According to B1WC, BaCrO₄ (I4₁/a) (at 10 GPa) has a calculated lowest direct bandgap of 4.080 eV. Measurements on BaCrO4 (Pnma) at ambient pressure find a band gap of 2.63 eV.

According to r²SCAN, rorisite (CaClF) (+2.4% biaxial strain in the (001) plane, other dimensions held) has a calculated lowest direct bandgap of 6.353 eV.

According to HSEsol, beta-Ga₂Se₃ (+2% uniaxial strain along [001], other dimensions held) has a calculated lowest direct bandgap of 1.968 eV. Experiment gives unstrained Ga2Se3 (β, Cc) a band gap of 1.98 eV (300 K, electrical).

According to HSE, Mg2SnSiN4 (I-42m) (+1% uniaxial strain along [001], other dimensions held) has a calculated lowest direct bandgap of 3.206 eV, a median energy of optical transitions of 8.927 eV, an energy relative to the unstrained structure of 0.863 meV per atom and a uniaxial stress σ (positive in tension) of 2.499 GPa.

At the evGW0@PBEsol level, CdCu₂Ga₂S₆Zn (P1) shows a calculated lowest direct bandgap of 1.302 eV.

At the vdW-DF-cx level, Al₄As₄InSb (I-4m2) (at 8 GPa) shows a calculated lowest direct bandgap of 1.069 eV.

At the DFT-LDA level, alpha-HgS (at 0.5 GPa) shows a calculated lowest direct bandgap of 1.424 eV. In the lab, HgS (α (cinnabar, hexagonal), P3121) at ambient pressure shows a band gap of 2.0 eV.

At the HSE06+D3(BJ) level, CuFO₂ (C222₁) (remark: doubtful) shows a calculated lowest direct bandgap of 0.988 eV.

At the GGA-PBEsol level, Al₂Ge₂O₇ (P4₃2₁2) shows a calculated lowest direct bandgap of 3.332 eV.

According to GW (G0W0@r²SCAN), Ga₂SeTe (P-3m1) (remark: doubtful: the result may owe much to the strain of another method's geometry) has a calculated lowest direct bandgap of 1.298 eV. Experimentally, GaTe0.5Se0.5 (alloy, monoclinic, C2/m) has a band gap of 1.8 eV (nanostructure, photoluminescence).

At the B3PW91 level, C₂H₁₂Tl₂N₂ (P2₁/c) shows a calculated lowest direct bandgap of 5.069 eV.

At the HSE level, Cd₂Cu₄HfS₈Sn (Amm2) shows a calculated lowest direct bandgap of 1.709 eV.

At the mBJ level, CaHfO3 (P63/mmc) shows a calculated lowest direct bandgap of 5.219 eV.

At the GW (G0W0@r²SCAN) level, Zn2CdO3 (Cmc21) shows a calculated lowest direct bandgap of 1.225 eV.

According to HSE, tetragonal ZrOS (P4/nmm) has a calculated lowest direct bandgap of 1.552 eV.

At the r²SCAN level, Hf₃N₄ (C2/m) shows a calculated lowest direct bandgap of 1.364 eV. Experimentally, Hf3N4 (cubic (c-Hf3N4), I-43d) has a band gap of 1.8 eV.